At the GGA-PBE level, KAu4Sn2 (I4/mcm) shows a volume of 25 Å³ per atom. In the lab, KAu4Sn2 (I-4c2) shows a volume of 22.86 Å³/atom (diffraction).
At the r²SCAN level, AlRe₂ (No. 139) shows a volume of 14 Å³ per atom.
At the GGA-PBE level, YIr3 (Pm-3m) shows a volume of 17 Å³ per atom.
At the LAK level, K4ZnP2 (R-3m) shows a volume of 34 Å³ per atom. As measured, K4ZnP2 (R-3m) has a volume of 34.53 Å³/atom (diffraction).
According to r2SCAN+rVV10, silver antimony disulfide (No. 146) has a volume of 26 Å³ per atom. In experiments on AgSbS2 (C2/c), the volume is 23.17 Å³/atom (diffraction).
At the r²SCAN level, Cu₂GdI₄Br (No. 87) shows a volume of 34 Å³ per atom.
At the r²SCAN level, PdAg₂Br₆ (No. 163) shows a volume of 27 Å³ per atom.
According to r²SCAN, FeMoGe₃ (No. 116) has a volume of 16 Å³ per atom.
At the r2SCAN+U+rVV10 level, Co₃Rb₄I₁₂ (No. 166) shows a volume of 37 Å³ per atom.
At the r²SCAN level, Mn3Co6Ge2Te (Immm) shows a volume of 12 Å³ per atom.
At the r²SCAN level, VGaB2 (P3m1) shows a volume of 11 Å³ per atom.
At the HSE06 level, KRb₃O₂ (No. 160) shows a volume of 25 Å³ per atom.
According to r²SCAN, PtNa₂H₂ (No. 139) has a volume of 14 Å³ per atom.
According to GGA-PBE, ZrSc₃CaSi₅ (No. 11) has a volume of 19 Å³ per atom.
At the r2SCAN+D4 level, aurous chloride (No. 141) shows a volume of 25 Å³ per atom.
According to GGA-PBE, PtCr₃ (No. 223) has a volume of 13 Å³ per atom. When it is measured, the volume is 13.03 Å³/atom (diffraction).